| Crystal | Space group | System | Functional | Remark | Result | expt. |
|---|---|---|---|---|---|---|
| Fe | Im-3m | spin-unpolarized | r2SCAN | - | ΔH$_f$ 1.05 eV atom⁻¹ | - |
| TlCaBr$_3$ | Cmcm | - | r2SCAN | - | atomic volume 32.8 Å³/atom | - |
| NiTeO3 | Pnma | - | HSE06 | - | calculated band gap 3.80 eV | - |
| Co(ClO$_4$)$_2$ | R-3 | - | r2SCAN+rVV10 | - | ΔH$_f$ -0.20 eV atom⁻¹ | - |
| SrLaMnNbO$_6$ | Pc | - | HSE06 | - | net magnetic moment μ 0.00 Bohr magnetons per atom | - |
| AgZnGaTe$_3$ | Cm | - | r2SCAN | - | ΔH$_f$ -0.40 eV atom⁻¹ | - |
| CaFe2O4-type SrY$_2$O$_4$ | - | start: r²SCAN | G0W0@r2SCAN | - | lowest direct E$_g$^QP (G0W0 from r2SCAN) 6.07 eV; offset of the smallest direct gap above the band gap in G0W0 starting from r2SCAN 0.00 eV | band gap 6.1 eV (vacuum-ultraviolet reflectance) |
| BaNi2In9 | P6/mmm | - | r2SCAN+rVV10 | - | atomic volume 23.6 Å³/atom | - |
| kesterite Ag2ZnGeS4 | - | - | r2SCAN | - | atomic volume 21.5 Å³/atom | - |
| PrEuPd$_4$(100) surface | F-43m | - | r2SCAN | - | meta-GGA (r2SCAN) adsorption energy for *H -0.69 eV; CO adsorption energy (r2SCAN) -2.132 eV; difference in adsorption energy (H minus CO) at the r2SCAN level 1.44 eV | - |
| Ti3MoRh | Cmcm | (010) surface | the study of a molecule's splitting in DFT (r2SCAN, on a path from the gas that only a learned potential relaxed) | on (010) | r2SCAN E$_{act}$ for surface dissociation of H$_2$O (gas-phase initial state) 0.00 eV | - |
| ErFeIr | Imma | (121) surface | r2SCAN | - | workfunction 3.79 eV | - |
| Sc$_3$Zr$_2$Si$_3$ | P6$_3$/mcm | - | r2SCAN | - | atomic volume 19.6 Å³/atom | - |
| hexagonal ZnSe | - | - | r2SCAN | - | calculated band gap 1.92 eV | band gap 2.8 eV (wurtzite) |
| CuInGeSe4 | I-4 | - | HSE06 | - | calculated band gap 1.74 eV | CuInGeSe4 (tetragonal): band gap 1.3 eV |
| double perovskite Ca$_3$WO$_6$ | - | - | r2SCAN+rVV10 | - | volumetric mass density 5.23 g/cm³; energy relative to competing phases -50 meV per atom; atomization energy per atom 6.32 eV atom⁻¹ | - |
| FeAl2B2 | P4/mbm | - | r2SCAN | the magnetic order is undecided | net magnetic moment μ 0.00 Bohr magnetons per atom | - |
| Hg$_2$CdS$_3$ | Cmc2$_1$ | - | r2SCAN+rVV10 | - | atomic volume 25.4 Å³/atom | - |
| β-CdP$_2$ | P4$_3$2$_1$2 | - | r2SCAN | - | highest hole effective mass in any crystal direction 1.25 m_e; energy separation between the highest and second-highest valence bands at the VBM k-point 0.41 eV; minimum splitting between the top two valence bands near the VBM 0.13 eV; splitting between the spin-up and spin-down valence band maxima 0.00 eV | - |
| Hf8Ti15TaO48 | Cm | - | r2SCAN | - | atomic volume 11.5 Å³/atom | - |
| NiAl$_{31}$Bi$_{16}$P$_{16}$ | C2 | - | r2SCAN+rVV10 | - | atomic volume 25.2 Å³/atom | - |
| tetragonal SiS$_2$ | - | antimony-for-silicon substitution | r2SCAN, against HSE06's band edges | - | defect donor level below the conduction band edge 2.31 eV; acceptor ionization energy ΔE$_A$ from the valence band edge 2.22 eV; depth ΔE of the deepest defect level from the closer of E$_c$ and E$_v$ 1.98 eV | - |
| Ti$_2$SiC MAX phase | - | - | PBEsol | - | atomic volume 12.6 Å³/atom | - |
| zincospiroffite (Zn$_2$Te$_3$O$_8$) | - | start: r²SCAN | GW (G0W0@r2SCAN) | - | calculated band gap 5.48 eV | band gap 3.75 eV (single crystal, optical absorption) |